Simulation summary

| Crystal | Space group | Case | Method | Remark | Result | expt. |
|---|---|---|---|---|---|---|
| tetragonal Ti6In2C | P4/mmm | - | MACE-MPA-0 (machine-learned potential) | - | V/N 16.4 Å3/atom | - |
| orthorhombic CoSi (cobalt monosilicide) | Pnma | under uniaxial strain of +1% in the [010] direction | GFN1-xTB (tight binding) | doubtful: it relaxed to a cell whose proportions differ from the given one's by over 8% | V/N 12.6 Å3/atom | - |
| cubic TiRuNiAl | F-43m | - | HISS | - | lowest optical phonon frequency at Γ (imaginary shown as negative) 209.9 cm^-1 | - |
| monoclinic NiWO4 (nickel tungsten oxide) | P2/c | - | GGA-PBEsol | not the ground state | ΔEf -1.71 eV atom⁻¹ | formation enthalpy -1.95 eV/atom (298 K, Kubaschewski's thermochemical tables) |
| rhombohedral CuSCO3F3 | R-3 | - | SevenNet-0+D3(BJ) (machine-learned potential) | - | ΔEf -1.21 eV atom⁻¹ | - |
| orthorhombic SiC (carborundum) | Imm2 | (001) biaxial strain, ε = +1.5% | DFT-LDA | - | theoretical lowest direct bandgap 1.519 eV | unstrained SiC (cubic, F-43m): smallest direct gap 6.0 eV (300 K) |
| NaHI2 | I4/mcm | - | SevenNet-0 (machine-learned potential) | without LO-TO splitting | highest optical phonon frequency at Γ 482 cm^-1 | - |
| monoclinic Sr2SnGe2 | P2/m | - | r²SCAN | - | V/N 28.2 Å3/atom | - |
| trigonal MgCd5S2Te4 | P3m1 | - | DFT-LDA | - | V/N 29.3 Å3/atom | - |
| orthorhombic Ga (elemental gallium) | Cmcm | - | GGA-PBEsol | - | V/N 18.0 Å3/atom | volume 18.68 Å³/atom (257 K, diffraction) |
| rhombohedral Ti2Te3 | R-3m | - | rev-vdW-DF2 | - | V/N 25.3 Å3/atom | - |
| tetragonal MgHg4Se5 | I-4 | - | HISS+SOC | - | V/N 28.0 Å3/atom | - |